Calculated properties

At the r2SCAN meta-GGA level, cubic cesium silver indium chloride shows a volume of 29 Å³ per atom. Experiment gives Cs2AgInCl6 (Fm-3m) a volume of 28.68 Å³/atom (213 K, diffraction). According to DFT (PBEsol), GaInAg2GeO6 (#5) has a volume of 14 Å³ per atom.